Q: What does SevenNet-0 (machine-learned potential) give for ThSbTe (P4/nmm) (remark: without LO-TO splitting)?
A: The highest zone-center phonon is 122 cm⁻¹.

Q: What does PBE0@PBE give for ordered W0.5Mo0.5Se2 (P-6m2) ((0001) biaxial strain, ε = +1.6%)?
A: The calculated smallest direct gap is 2.466 eV.
Measurements on unstrained W0.5Mo0.5Se2 (alloy, P63/mmc) find a smallest direct gap of 1.56 eV (optical absorption at room temperature).

Q: What does DFT (PBE) give for LaTiSi2 (Pmn21)?
A: The density of states within about 0.2 eV of the Fermi level is 0.698 states/eV per atom.

Q: What does SevenNet-0 (machine-learned potential) give for TiFeCoNi (P4mm)?
A: The lowest optical phonon at the zone centre (negative if imaginary) is 168.6 cm⁻¹.